With PBEsol, we obtain for Ni6BSi2 (P-62m) (+0.8% uniaxial strain along [0001]) a lattice constant a of 6.059 Å, a lattice constant c of 2.827 Å, a density of 7.744 g/cm³, a mean distance to the nearest neighbour of 2.213 Å, a shortest distance from Ni to its first shell of neighbours of 2.051 Å and a longest distance from Ni to its first shell of neighbours of 2.827 Å. Measurements on unstrained Ni6BSi2 (Fe2P type (C22), P-62m) find a = 6.105, c = 2.875 Å.

Calculations on Si$_2$C$_3$ (R3m, #160) with PBEsol yield a density of states within about 0.2 eV of the Fermi level of 0.099 states/eV per atom.

With WC, we obtain for MgZnO2 (P3m1) (+2% biaxial strain in the (0001) plane) a calculated band gap of 1.70 eV. In experiments on MgZnO2 (alloy, P63mc), the band gap is 4.5 eV (film).

With r2SCAN, we obtain for TiSiN$_2$O (Cc, #9) (uniaxial ε_[001] = +1%, ε$_⊥$ = 0) a calculated smallest direct gap of 2.793 eV.